{"compound": "Ag8CuNi", "space_group": "Cmmm", "method": "r2SCAN", "energy of formation [eV per atom]": 0.09}
{"compound": "EuMn₂As₂ (europium manganese arsenide)", "space_group": "P-3m1", "method": "HSE06", "remark": "not the ground state; doubtful", "energy of formation [eV per atom]": -0.89}
{"compound": "Ga₃Al₃P₄As₂", "space_group": "Pmm2", "method": "PBEsol", "energy of formation [eV per atom]": -0.45}
{"compound": "Ni₂AuCu₃ intermetallic", "space_group": "P4/mmm", "method": "optB88-vdW", "energy of formation [eV per atom]": 0.03}
{"compound": "Zn2SnSiN4", "space_group": "I-4", "method": "LDA", "energy of formation [eV per atom]": -0.70}
{"compound": "ordered Cd₀.₂₅Zn₀.₇₅S₀.₅Se₀.₅", "space_group": "R3m", "method": "MS0", "energy of formation [eV per atom]": -0.68}
{"compound": "Mg6ZnO7", "space_group": "I4/mmm", "method": "LDA", "remark": "doubtful: it includes the strain energy of another functional's geometry", "energy of formation [eV per atom]": -2.96}
{"compound": "Cd4ZnS4Te", "space_group": "Imm2", "method": "r2SCAN+SOC", "remark": "doubtful: it includes the strain energy of another functional's geometry", "energy of formation [eV per atom]": -0.76}
{"compound": "Cr₂WRh₉ intermetallic", "space_group": "P-3m1", "method": "HSE06", "remark": "doubtful", "energy of formation [eV per atom]": -0.23}
{"compound": "SrCaAuAl", "space_group": "Amm2", "method": "r2SCAN+SOC", "energy of formation [eV per atom]": -0.53}
{"compound": "Y₄N₃ (yttrium nitride)", "space_group": "I4/mmm", "method": "r2SCAN", "energy of formation [eV per atom]": -1.63}
{"compound": "TiVAs", "space_group": "P4/nmm", "method": "SOGGA", "energy of formation [eV per atom]": -0.48}
{"compound": "K₂MgSnTe₄ (potassium magnesium tin telluride)", "space_group": "I-42m", "method": "vdW-DF2", "energy of formation [eV per atom]": -0.82}
{"compound": "monoclinic InVO4", "space_group": "C2/m", "method": "r2SCAN", "energy of formation [eV per atom]": -2.26}
{"compound": "Cs₄Br₂IClF₄", "space_group": "Amm2", "method": "PBEsol", "energy of formation [eV per atom]": -1.91}
{"compound": "TiIrRhGa", "space_group": "F-43m", "method": "MACE-MPA-0 (machine-learned potential)", "energy of formation [eV per atom]": -0.80}
{"compound": "In₂AlP₃ (indium aluminum phosphide)", "space_group": "P3m1", "method": "PBEsol", "energy of formation [eV per atom]": -0.31}
{"compound": "Nb3FeRh2", "space_group": "P4/mmm", "method": "optB88-vdW", "remark": "doubtful: it includes the strain energy of another functional's geometry", "energy of formation [eV per atom]": -0.28}
{"compound": "YNiP (yttrium nickel phosphide)", "space_group": "P6₃/mmc", "method": "mBEEF", "energy of formation [eV per atom]": -1.28}
{"compound": "ordered AlTlS₀.₅Se₁.₅", "space_group": "P3m1", "method": "MS2", "remark": "doubtful: it includes the strain energy of another functional's geometry", "energy of formation [eV per atom]": -0.75}
{"compound": "CuPtF₆ (copper platinum fluoride)", "space_group": "R-3", "method": "MS1", "remark": "doubtful: it includes the strain energy of another functional's geometry", "energy of formation [eV per atom]": -1.39}
{"compound": "MgYPdAg intermetallic", "space_group": "F-43m", "method": "LDA", "energy of formation [eV per atom]": -0.56}
{"compound": "TiTa₃Nb₄ intermetallic", "space_group": "P4/mmm", "method": "HSE06", "energy of formation [eV per atom]": 0.04}
{"compound": "Ca4YScS6", "space_group": "C2/m", "method": "WC", "remark": "doubtful: it includes the strain energy of another functional's geometry", "energy of formation [eV per atom]": -2.27}
{"compound": "Li₂PtSb (lithium platinum antimonide)", "space_group": "F-43m", "method": "SCAN", "energy of formation [eV per atom]": -0.83}
{"compound": "anorpiment (As2S3)", "space_group": "P-1", "method": "r2SCAN+D3(BJ)", "energy of formation [eV per atom]": -0.23, "observed": "As2S3 (P21/c): formation enthalpy = -92 kJ/mol (with the value derived for the crystal, at 298 K, by fluorine combustion calorimetry)"}
{"compound": "La₂CoNi₅Cu₄ intermetallic", "space_group": "Cmmm", "method": "PBEsol", "energy of formation [eV per atom]": -0.19}
{"compound": "SnPb₂SSe₂", "space_group": "P-3m1", "method": "LAK", "energy of formation [eV per atom]": -0.58}
{"compound": "Au3AgCu2", "space_group": "P4/mmm", "method": "PBEsol", "energy of formation [eV per atom]": -0.06}
{"compound": "ZrTi₂AlB (zirconium titanium aluminum boride)", "space_group": "P4/mmm", "method": "r2SCAN", "energy of formation [eV per atom]": -0.43}
{"compound": "BaRhAg₂ intermetallic", "space_group": "R-3m", "method": "r2SCAN", "energy of formation [eV per atom]": -0.05}
{"compound": "MnRh2Al", "space_group": "Fm-3m", "method": "optB88-vdW", "energy of formation [eV per atom]": -0.68}